At the DFT-LDA level, zb-AlN:Ca,V with Ca on 33.3% and V on 16.7% of cation sites (stress-free, one quasi-random Al24Ca16V8N48 cell) (remark: not checked against measurements) shows an a-axis length of 4.610 Å.
According to DFT-LDA, polar orthorhombic ZrO2 (space group Pca2_1) with 6.25% of the cations replaced by La and 6.25% by Ta ((001) film at -2% biaxial strain, one quasi-random Zr28La2Ta2O64 cell) (remark: not checked against measurements) has an a-axis length of 5.125 Å, a b lattice parameter of 4.951 Å and a cell length c of 5.144 Å.
At the DFT (PBEsol) level, rock salt AlN with compensating vacancies on 2.08% of the cation sites and compensating vacancies on 2.08% of the N sites (stress-free, Al47N47 cell) shows an a-axis length of 4.051 Å.
According to r2SCAN+rVV10, ZrO2:Tm (Pca2₁, 12.5% cation-site substitution, 3.12% of O sites vacant for charge balance) (stress-free, one quasi-random Zr28Tm4O62 cell) (remark: not checked against measurements) has an a-axis length of 5.253 Å, a b lattice parameter of 5.106 Å and a cell length c of 5.129 Å.
According to r2SCAN meta-GGA, wurtzite GaN with Mg on 8.33% of the cation sites and Hf on 8.33% of the cation sites (stress-free, one quasi-random Ga40Mg4Hf4N48 cell) (remark: not checked against measurements) has an a-axis length of 3.235 Å and a cell length c of 5.202 Å.
At the r2SCAN meta-GGA level, HfO2:Dy (Pca2₁, 18.8% cation-site substitution, 4.69% of O sites vacant for charge balance) (stress-free, one quasi-random Hf26Dy6O61 cell) (remark: not checked against measurements; the polar phase is strongly distorted) shows an a-axis length of 5.231 Å, a b lattice parameter of 5.113 Å and a cell length c of 5.138 Å.
At the DFT (PBEsol) level, Hf0.5Zr0.5O2:Y (Pca2₁, 18.8% cation-site substitution, 4.69% of O sites vacant for charge balance) (stress-free, one quasi-random Hf13Zr13Y6O61 cell) (remark: the polar phase is strongly distorted; a more distorted form of the stress-free polar phase is lower) shows an a-axis length of 5.231 Å, a b lattice parameter of 5.114 Å and a cell length c of 5.119 Å.
According to DFT (PBEsol), RP-phase Sr3Ti2O7 ((001) film clamped to the lattice of SrRuO3, space group I4/mmm, the ideal Ruddlesden-Popper cell's axes a ≤ b) (remark: not checked against measurements) has a unit-cell dimension a of 3.900 Å, a b-axis lattice constant of 3.900 Å, a unit-cell dimension c of 20.175 Å, a unit-cell volume per formula unit (V/Z) of 153.44 Å3 and an avg. ∠M–X–M (X = anion linking MX₆ octahedra) of 178.5 degrees.
According to r2SCAN+rVV10, wurtzite AlN with Sc on 8.33% of the cation sites ((0001) film at -2% biaxial strain, one quasi-random Al44Sc4N48 cell) (remark: not checked against measurements) has an a-axis length of 3.079 Å and a cell length c of 5.055 Å.
Experiment gives TiNiGe (Pnma) a = 6.244, b = 3.747, c = 7.147 Å (powder, experimental cell quoted from ICSD 53862, on the paper's own axes). According to r2SCAN meta-GGA, orthorhombic TiNiGe in Pnma (axes b < a < c) has a unit cell dimension a of 6.230 Å, a b lattice parameter of 3.723 Å and a cell length c of 7.093 Å.
According to DFT-LDA, BaTiO3 crystallized in a perovskite lattice ((001) film clamped to the lattice of SrMoO3, space group Cm, pseudocubic axes a ≤ b) (remark: not checked against measurements) has a unit-cell dimension a of 3.919 Å, a b-axis lattice constant of 3.919 Å, a unit-cell dimension c of 3.988 Å, a unit-cell volume per formula unit (V/Z) of 61.25 Å3 and an avg. ∠M–X–M (X = anion linking MX₆ octahedra) of 174.8 degrees.
According to r2SCAN meta-GGA, hexagonal TaReSi in P-62m has a unit cell dimension a of 6.830 Å and a cell length c of 3.283 Å.